Within LDA, fluorite-type PtAl2 (Fm-3m) is found to have a mean atomic volume of 17 Å3/atom. When it is measured, the volume is 17.20 Å³/atom (diffraction).

Within GGA-PBEsol, Hf2Ti2Te3Se3 (Pm) (SL with (m, n) = (1, 1)) is found to have a density of states within about 0.4 eV of the Fermi energy of 0.645 states/eV per atom.